Simulation summary

Calculations on MoSSe in P-6m2 (-0.5% uniaxial strain along [11-20]) with DFT-LDA (remark: doubtful) yield an electron effective mass of 0.52 electron masses. Calculations on cubic HfO2 in Fm-3m with GGA-PBEsol yield a hole mass (harmonic mean over directions) of 0.706 m_e, a shear modulus (Hill average) of 120.7 GPa, a Young's modulus (Hill average) of 315.4 GPa, an elastic constant C44 of 72.49 GPa and a transverse speed of sound in a polycrystal of 3.305 km/s. In experiments on HfO2 (P21/c), the shear modulus is 109.2 GPa (powder, sonic resonance at room temperature). In experiments on HfO2 (monoclinic, P21/c), the Young's modulus is 240 GPa (298 K). With r2SCAN+rVV10, we obtain for GaInO4Zn in R3m (-0.8% biaxial strain in the (0001) plane) an energy relative to the unstrained cell of 1.379 meV/atom and a mean in-plane stress, positive in tension of -2.447 GPa. With GGA-PBEsol, we obtain for CaPd2Ge2 in I4/mmm a lattice constant a of 4.276 Å, a lattice constant c of 10.07 Å, a density of 7.178 g/cm³ and a mean distance to the nearest neighbour of 2.644 Å. As measured, CaPd2Ge2 (I4/mmm) has a = 4.322, c = 9.967 Å (ThCr2Si2-type tetragonal, 300 K, powder XRD). With WC, we obtain for ordered Mo0.5W0.5O3 in P4mm (+2.25% biaxial strain in the (001) plane, other dimensions held) (remark: doubtful: the gap is so narrow that the bands may be crossed or inverted) a calculated band gap of 0.13 eV. Calculations on CrVO4-type O4PV (-2.25% biaxial strain in the (001) plane, other dimensions held) with r2SCAN meta-GGA (remark: doubtful) yield an energy relative to the unstrained cell of 13.14 meV/atom. Calculations on Li2NbO6Sb in R3 with PBE0@PBE yield a calculated smallest direct gap of 5.541 eV. With PET-MAD-S 1.6 (machine-learned potential), we obtain for PbCd2SSe2 in P-3m1 a volume of 24.0 Å³ per atom. Calculations on Au4In2Pd3Sb3 in P3m1 with MACE-MPA-0 (machine-learned potential) (remark: without LO-TO splitting) yield a highest zone-center phonon of 164 cm⁻¹. With PBE+D3(BJ), we obtain for AgBr in F-43m a volume of 30.1 Å³ per atom. In the lab, AgBr (Fm-3m) shows a volume of 24.07 Å³/atom (diffraction). Calculations on Li2O3S in Cc with DFT-LDA yield a density of 2.599 g/cm³, a mean distance to the nearest neighbour of 1.660 Å, a lattice constant a of 5.046 Å, a lattice constant b of 8.737 Å, a lattice constant c of 5.700 Å and a β of the conventional cell of 107.2 °. With r2SCAN meta-GGA, we obtain for beta-Sn3N4 in P63/m (-1% biaxial strain in the (0001) plane) a strain normal to the (0001) plane of 0.581 %. With HSE06 hybrid DFT, we obtain for Al2BGaN4 in Pm a calculated smallest direct gap of 4.522 eV. With PBE+U, we obtain for O10Ta3V in Pm (remark: doubtful) an electron effective mass of 1.56 electron masses. Calculations on chalcopyrite As2CdSi with PBEsol+D3(BJ) yield a hole mass (harmonic mean over directions) of 0.103 m_e. With MACE-MPA-0 (machine-learned potential), we obtain for C2SiW in P63mc a bulk modulus of 191 GPa. Calculations on ordered Cd0.5Hg0.5S in R3m with Stillinger-Weber (force field) yield an elastic constant C44 of 29.37 GPa, a Poisson's ratio (Hill average) of 0.286, a longitudinal speed of sound in a polycrystal of 4.148 km/s, a transverse speed of sound in a polycrystal of 2.272 km/s and an elastic Debye temperature of 257.9 K. Calculations on a nanosheet of ordered Mo0.75W0.25S2 (+1.6% biaxial strain in its plane) with DFT-LDA yield an energy relative to the unstrained cell of 7.366 meV/atom and a mean in-plane stress, positive in tension of 2.754 N/m. With vdW-DF2, we obtain for ordered Sn0.25Ge0.5Si0.25O2 in C2/m a calculated band gap of 1.67 eV. Calculations on NbO2SeSr in P4/mmm with GGA-PBEsol yield a density of states within about 0.2 eV of the Fermi level of 0.306 states/eV per atom. With MACE-MPA-0 (machine-learned potential), we obtain for ilmenite-type MgO3Sn a volume of 11.7 Å³ per atom. With DFT-LDA, we obtain for Cl4Zr in P2/c (-1.2% biaxial strain in the (010) plane) a calculated smallest direct gap of 3.457 eV. Calculations on Na2Se in P63/mmc with SevenNet-0 (machine-learned potential) yield an elastic constant C11 of 38.23 GPa, an elastic constant C12 of 43.47 GPa, an elastic constant C13 of 13.87 GPa, an elastic constant C33 of 30.85 GPa and an elastic constant C44 of 13.57 GPa. Calculations on BrPTi in P-6m2 (-1.5% biaxial strain in the (0001) plane) with PBE0 (remark: doubtful: the step to a band edge, which was taken from another method's bands, may not hold here) yield a calculated band gap of 1.50 eV. Calculations on Fe4O3S3 in R32 with GGA-PBE (remark: not the ground state; doubtful: the run may have ended in a false, metastable or unconverged electronic or spin state) yield a lattice constant a of 5.292 Å, a lattice constant c of 15.22 Å, a density of 4.960 g/cm³, a mean distance to the nearest neighbour of 2.068 Å, a shortest distance from O to its first shell of neighbours of 2.007 Å and a longest distance from O to its first shell of neighbours of 2.041 Å. With r2SCAN meta-GGA, we obtain for AuSbTeSe in R3m a formation energy of -0.05 eV per atom. With GW (G0W0@PBE), we obtain for orthorhombic BaO3Ti (-2.4% biaxial strain in the (001) plane, other dimensions held) a calculated smallest direct gap of 3.720 eV. As measured, unstrained BaO3Ti (P4mm) has a smallest direct gap of 3.05 eV (298 K, optical absorption). Calculations on NbMo2WSe8 in Pmm2 (-1.5% biaxial strain in the (010) plane) with GFN1-xTB (tight binding) (remark: doubtful: it relaxed to a cell whose proportions differ from the given one's by over 8%) yield a density of states within about 0.4 eV of the Fermi level of 0.402 states/eV per atom, an energy relative to the unstrained cell of 4.138 meV/atom and a mean in-plane stress, positive in tension of -2.449 GPa. With LAK, we obtain for L12 FeNi3 in Pm-3m a magnetic moment of 1.37 μB per atom. In experiments on it, the saturation moment per atom is 1.2 μB (Cu3Au type, ordered, approximate). With SevenNet-0 (machine-learned potential), we obtain for AuCdPd6 in P4/mmm a lowest optical phonon at the zone centre (negative if imaginary) of 66.86 cm⁻¹. Calculations on CsCl-type AlFe with DFT-LDA yield a volume of 11.1 Å³ per atom. When it is measured, the volume is 12.32 Å³/atom (diffraction). With TPSS, we obtain for MoN4NbTi2 in P3m1 (+1% uniaxial strain along [1-100], other dimensions held) a density of states within about 0.2 eV of the Fermi level of 0.654 states/eV per atom.